Simulation summary

Formula  Theory  Volume [Å³ per atom]  lab value
t-Te  PBE+SOC  35.3  volume 33.77 Å³/atom (diffraction)